tetragonal OsPt4 in I4/m by PBEsol → volume 14.7 Å³/atom
Au2NiSn in P4/mmm by PBEsol → volume 16.4 Å³/atom
rhombohedral In3BSbAs3 in R3m by HSE06 → volume 25.8 Å³/atom
tetragonal CuGa3As2Se2 in P-4m2 by LDA → volume 21.7 Å³/atom
A15 V3Si in Pm-3n, -2% uniaxial strain along [110] by PET-MAD-S 1.6 (machine-learned potential) → volume 12.7 Å³/atom [measured: unstrained V3Si (Pm-3n): volume = 13.30 Å³/atom (diffraction)]
rhombohedral SrNiCu2 in R3m by PET-OMat-S (machine-learned potential) → volume 19.4 Å³/atom
rhombohedral Al6GaP3As4 in R3m by GFN1-xTB (tight binding) → volume 21.7 Å³/atom
InAlP2 in P3m1 by HSE06 → volume 22.9 Å³/atom